Computed values

orthorhombic Zr3CN2 [Immm, no. 71], under uniaxial strain of +1% in the [001] direction; PBEsol; lattice parameter a 3.234 Å; unit-cell parameter b 4.575 Å; lattice constant c 9.833 Å; crystal density 7.162 g/cm³; mean nearest-neighbour (NN) spacing 2.288 Å; shortest center-to-vertex distance in the N coordination polyhedron 2.288 Å
orthorhombic TiSiO4 (titanium orthosilicate) [Cmmm, no. 65], at 5 GPa; PBEsol; lattice parameter a 6.195 Å; unit-cell parameter b 6.246 Å; lattice constant c 2.774 Å; crystal density 4.330 g/cm³; mean nearest-neighbour (NN) spacing 1.814 Å; mean distance between the silicon site and the 6 closest atoms 1.798 Å
hcp zinc, at 4 GPa; PBEsol; lattice parameter a 2.587 Å; lattice constant c 4.695 Å; crystal density 7.978 g/cm³; mean nearest-neighbour (NN) spacing 2.587 Å; shortest center-to-vertex distance in the Zn coordination polyhedron 2.587 Å; d_max from Zn to its first coordination shell 2.783 Å [experiment: Zn (P63/mmc) at ambient pressure: a = 2.665, c = 4.947 Å (293 K), density 7144 kg/m³ (293 K)]
L10 AuCu [P4/mmm, no. 123], (001) in-plane biaxial strain of +1%; PBE (remark: doubtful: the k-mesh, or the interpolation on it, may be too coarse); lattice parameter a 2.929 Å; lattice constant c 3.514 Å; d_max from Cu to its first coordination shell 2.929 Å; lattice strain perpendicular to the (001) planes -1.463 % [experiment: unstrained AuCu (P4/mmm): a = 2.8, c = 3.67 Å (X-ray diffraction)]
monoclinic ordered Hf0.25Zr0.25Ti0.5O2 [Pm, no. 6]; PBE; lattice parameter a 5.349 Å; unit-cell parameter b 3.436 Å; lattice constant c 7.434 Å; crystal density 6.167 g/cm³; mean nearest-neighbour (NN) spacing 1.983 Å; lattice angle β of the conventional cell 103.4 degrees
tetragonal ordered Ga0.125Al0.875As [P-4m2, no. 115]; r2SCAN; lattice parameter a 8.033 Å; lattice constant c 5.671 Å; crystal density 3.893 g/cm³; mean nearest-neighbour (NN) spacing 2.457 Å; shortest center-to-vertex distance in the Al coordination polyhedron 2.456 Å; d_max from Al to its first coordination shell 2.459 Å
Ba3Ni4P4 [Immm]; PBE; lattice parameter a 3.983 Å; unit-cell parameter b 6.663 Å; lattice constant c 18.97 Å
tetragonal ordered In0.5Ga0.375Al0.125N [P-4, no. 81], (001) in-plane biaxial strain of +2%; PBEsol; lattice parameter a 4.823 Å; lattice constant c 9.171 Å; crystal density 6.284 g/cm³; mean nearest-neighbour (NN) spacing 2.002 Å; shortest center-to-vertex distance in the In coordination polyhedron 2.146 Å; d_max from In to its first coordination shell 2.163 Å
monoclinic ZrPt2NiGe4 [Pm, no. 6], under uniaxial strain of -2% in the [010] direction; PBEsol; lattice parameter a 5.841 Å; unit-cell parameter b 3.688 Å; lattice constant c 6.084 Å; crystal density 10.53 g/cm³; mean nearest-neighbour (NN) spacing 2.473 Å; shortest center-to-vertex distance in the Pt coordination polyhedron 2.508 Å
B2 MgSc [Pm-3m]; r2SCAN; lattice parameter a 3.597 Å; crystal density 2.471 g/cm³; mean nearest-neighbour (NN) spacing 3.115 Å; shortest center-to-vertex distance in the Sc coordination polyhedron 3.115 Å; d_max from Sc to its first coordination shell 3.115 Å [experiment: a = 3.597 Å (experiment quoted from Pearson's Handbook)]
RbNiCl3 [P63/mmc], -1.5% biaxial strain in the (0001) plane; PBE; lattice parameter a 7.005 Å; lattice constant c 6.002 Å; crystal density 3.262 g/cm³; mean nearest-neighbour (NN) spacing 2.630 Å; shortest center-to-vertex distance in the Ni coordination polyhedron 2.411 Å; d_max from Ni to its first coordination shell 2.411 Å [experiment: unstrained RbNiCl3 (P63/mmc): a = 6.955, c = 5.906 Å (diffraction)]
ScTiCu2 [P4/mmm], -3.6% biaxial strain in the (001) plane; PBEsol; lattice parameter a 3.006 Å; lattice constant c 6.584 Å; crystal density 6.137 g/cm³; mean nearest-neighbour (NN) spacing 2.644 Å; shortest center-to-vertex distance in the Cu coordination polyhedron 2.597 Å; d_max from Cu to its first coordination shell 3.006 Å
orthorhombic Pb2TiVS6 [Pmm2, no. 25], (001) in-plane biaxial strain of +0.8%; LDA; lattice parameter a 4.658 Å; unit-cell parameter b 9.244 Å; lattice constant c 4.887 Å; crystal density 5.567 g/cm³; mean nearest-neighbour (NN) spacing 2.347 Å; shortest center-to-vertex distance in the V coordination polyhedron 2.055 Å
hexagonal PtAu [P-6m2, no. 187]; PBEsol; lattice parameter a 2.783 Å; lattice constant c 4.766 Å; crystal density 20.36 g/cm³; mean nearest-neighbour (NN) spacing 2.783 Å; shortest center-to-vertex distance in the Au coordination polyhedron 2.783 Å; d_max from Au to its first coordination shell 2.874 Å
monoclinic HfNbN2 [C2/m, no. 12], under uniaxial strain of +1.2% in the [100] direction; PBE; lattice parameter a 12.39 Å; unit-cell parameter b 3.059 Å; lattice constant c 5.323 Å; crystal density 10.99 g/cm³; mean nearest-neighbour (NN) spacing 2.229 Å; shortest center-to-vertex distance in the Hf coordination polyhedron 2.237 Å
rhombohedral ordered Sn0.25Ge0.75 [R3m, no. 160], under uniaxial strain of -1.5% in the [11-20] direction; r2SCAN; lattice parameter a 4.177 Å; lattice constant c 20.54 Å; crystal density 5.455 g/cm³; mean nearest-neighbour (NN) spacing 2.503 Å; shortest center-to-vertex distance in the Ge coordination polyhedron 2.454 Å; d_max from Ge to its first coordination shell 2.652 Å